crystal	symmetry	case	method	remark	result	lab value
Ni3Zn4	P63/m	(0001) surface, slab: large	RPBE	relaxed again to a volume 8% larger than its try's	RPBE-calculated chlorine adsorption energy ΔE_Cl* -1.10 eV; ΔE_ads(OH) at the RPBE level 0.09 eV; relative adsorption energy E_ad(Cl) − E_ad(OH) at the RPBE level -1.194 eV	-
BaCu2SnSe4	Ama2	-	HSE06+D3	-	net spin moment 0.00 μB/atom	-
Nd2CuGe3	Fmmm	-	DFT (r2SCAN)	-	mass density 7.40 g/cm^3; energy relative to the most stable decomposition products -14 meV/atom; total DOS at the Fermi energy 0.27 per eV per atom	-
LiAlS2	Pna21	-	hybrid DFT (HSE06)	-	calculated bandgap 5.34 eV	-
monoclinic HgIn2Se3	C2/m	-	DFT (r2SCAN)	-	ion-clamped dielectric constant (r²SCAN) 6.89	-
Cu6MnWSe8	P-4m2	-	hybrid DFT (HSE06)	-	calculated bandgap 0.00 eV	-
ilmenite-type magnesium metastannate	-	-	an optimally tuned hybrid (PBE-based)	-	tuned SR EXX fraction 27.4 %; mean-square spread of the Wannier orbital chosen for optimal tuning 0.90 Å²	-
BiGeTe3	R-3	-	DFT (r2SCAN)	-	volume per atom 35.8 Å³ per atom	-
rhombohedral Sn2O3 (ditin trioxide)	R-3	-	hybrid DFT (HSE06)	-	calculated bandgap 3.54 eV	-
tetragonal YZnAsO (100)	P4/nmm	against: CdTe	band alignment (HSE06, as a correction to r²SCAN+rVV10)	-	barrier height for electron injection from CdTe (HSE06) 1.80 eV; HSE06 hole injection barrier from CdTe -1.56 eV; minimum band offset relative to CdTe (HSE06) -1.56 eV	-
orthorhombic Y2InGe2 (151)	Cmmm	-	DFT (r2SCAN)	-	surface formation energy 0.85 J/m²	-
Hf3Te2	I4/mmm	scheme: MBD-FI, parts: layers	HSE06 without dispersion (on r²SCAN+D4's structures)	-	E_exf (HSE06, no dispersion) 3.1 meV Å⁻²	-
monoclinic Sn2Nb2O7	C2/m	-	r²SCANh	-	net spin moment 0.00 μB/atom	-
orthorhombic Y3Ge5 (135)	-	-	DFT (r2SCAN)	-	surface formation energy 0.90 J/m²	-
orthorhombic Sr2ZnP2	Cmc2_1	-	the study of doping limits (r²SCAN+rVV10, against HSE06's band edges)	-	CBM energy minus n-type Fermi-level pinning energy 0.168 eV; Fermi-level limit for hole doping, measured upward from the top of the valence band -0.26 eV	-
hexagonal CaRh6As4	P-6m2	-	DFT (r2SCAN)	-	volume per atom 15.5 Å³ per atom	volume = 15.33 Å³/atom (diffraction)
monoclinic Ga3SiCN3	Pm	-	DFT (r2SCAN)	-	ion-clamped dielectric constant (r²SCAN) 5.62	-
orthorhombic Ca3Zr2O7	Cmcm	-	hybrid DFT (HSE06)	-	calculated direct gap E_g^dir 5.05 eV	-
AgZn3InS5	P1	interstitial Li	a hydrogen-like model (on r²SCAN's band mass)	a hydrogen-like estimate	donor depth below E_c 0.03 eV; depth of the defect's deepest level from the nearer band edge 0.03 eV	-
orthorhombic ScInS3	Cmc2_1	start: r²SCAN	GW (G0W0@r²SCAN)	-	calculated bandgap 3.32 eV	-
monoclinic Ag2TeSe3	Cc	-	r²SCAN+rVV10	-	mass density 7.06 g/cm^3; energy relative to the most stable decomposition products 4 meV/atom; cohesive energy 2.90 eV per atom; total DOS at the Fermi energy 0.06 per eV per atom	-
CuAu-I-type MnIr	-	neutral Mn-site vacancy	DFT (r2SCAN)	-	change in net magnetic moment per vacancy 4.29 Bohr magnetons	-
tetragonal AgZn2InS4	I-4	-	hybrid DFT (HSE06)	-	calculated direct gap E_g^dir 2.10 eV; calculated electronic band gap E_g with SOC included 2.09 eV; mass density 4.51 g/cm^3; energy relative to the most stable decomposition products 13 meV/atom	Ag0.5In0.5ZnS2 (alloy): optical gap = 1.95 eV (solid solution of ZnS and AgInS2)
rhombohedral InTe (indium(II) telluride)	R3m	-	HSE06+D3	-	net spin moment 0.00 μB/atom	-